Formula	Space group	Method	Remark	Calculated VBM–CBM gap [eV]	experimental value
DyNbO4	I41/a	DD-r²SCANH	4f levels left out	6.3	DyNbO4 (monoclinic fergusonite, C2/c): band gap 4.93 eV (powder, UV-vis diffuse reflectance)